Calculated properties

| Crystal | Space group | Case | Method | Calculated minimum direct energy gap [eV] | measured |
|---|---|---|---|---|---|
| SiO$_{2}$ (silicon(IV) oxide) | Cc, monoclinic | - | GGA-PBEsol | 5.602 | SiO2 (P42/mnm): optical gap 8.75 eV (single crystal, 290 K, optical absorption threshold) |
| SnGe$_{4}$SeTe$_{4}$(11-20) slab | R3m, rhombohedral | d$_{slab}$ = 8.4 Å | HSE | 1.117 | - |
| rock-salt rubidium fluoride(001) slab | Fm-3m, cubic | d$_{slab}$ = 8.6 Å | HSE06@PBE | 6.851 | bulk RbF (Fm-3m): band gap 10.4 eV |
| Sc2TaNbO8 | Immm | (001) surface, 10.3 Å film | GGA-PBEsol | 2.050 | - |
| diamond cubic Si | Fd-3m | (001) surface, 4.1 Å film, hydrogen-capped | HSE06@PBE | 3.355 | bulk Si (Fd-3m): smallest direct gap 3.4 eV (298 K, at Γ) |
| HgCd$_{2}$S$_{2}$Se(11-20) slab | P3m1, trigonal | d$_{slab}$ = 6.4 Å | r²SCAN | 1.635 | - |
| Al$_{2}$GeSiO$_{7}$(010) slab | Cm, monoclinic | d$_{slab}$ = 11.8 Å | HSE06@PBE | 4.871 | - |
| Na$_{2}$LiCo$_{3}$O$_{6}$(100) slab | C2/m, monoclinic | d$_{slab}$ = 12.6 Å | LDA+U | 1.568 | - |